First-principles data

According to PBE, a nanosheet of MoW$_{2}$S$_{3}$Se$_{3}$ has a calculated direct gap E$_{g}$,dir of 1.608 eV.
At the PBEsol level, AlInO$_{3}$ [R$\bar{3}$c, no. 167] shows a calculated direct gap E$_{g}$,dir of 2.101 eV.
Experimentally, CdAl2Se4 (I-4) has a band gap of 3.07 eV (single crystal, 85 K, transmittance and reflectance). According to HSE06, CdAl2Se4 [Fd-3m] has a calculated direct gap E$_{g}$,dir of 2.275 eV.
At the GFN1-xTB (tight binding) level, AuAg$_{3}$I$_{4}$ [P3m1, no. 156] (under biaxial strain of -0.5% in the (0001) plane) (remark: doubtful: it relaxed to a cell whose proportions differ from the given one's by over 8%) shows a calculated direct gap E$_{g}$,dir of 1.817 eV.
At the HSE06 level, Al$_{2}$GaInSc$_{8}$N$_{12}$ [P$\bar{1}$, no. 2] (under biaxial strain of -1.5% in the (001) plane) shows a calculated direct gap E$_{g}$,dir of 1.909 eV.
At the GW (G0W0 from PBE) level, InAlPAs [P3m1] shows a calculated direct gap E$_{g}$,dir of 1.336 eV.
At the HSE06@PBE level, Zn$_{2}$GeSiN$_{4}$ [P2$_{1}$, no. 4] shows a calculated direct gap E$_{g}$,dir of 4.362 eV.
According to HSE06, KCsTeCl$_{6}$ [F$\bar{4}$3m, no. 216] has a calculated direct gap E$_{g}$,dir of 3.704 eV.
At the B3LYP level, Cd3SSeTe [P3m1] shows a calculated direct gap E$_{g}$,dir of 1.087 eV.
When CsH (Fm-3m) is measured, the band gap is 4.4 eV (at zero pressure). At the mBJ level, rock-salt CsH shows a calculated direct gap E$_{g}$,dir of 4.339 eV.
In the lab, Mg0.5Zn0.5O (alloy, P63mc) shows a band gap of 4.5 eV (film). According to LDA, ordered Mg$_{0.5}$Zn$_{0.5}$O [P3m1, no. 156] (under biaxial strain of +1% in the (11$\bar{2}$0) plane) has a calculated direct gap E$_{g}$,dir of 1.869 eV.
In experiments on GaAs (F-43m), the band gap is 1.4 eV (300 K). According to HSE06@PBE, zinc-blende GaAs [F$\bar{4}$3m, no. 216] has a calculated direct gap E$_{g}$,dir of 1.096 eV.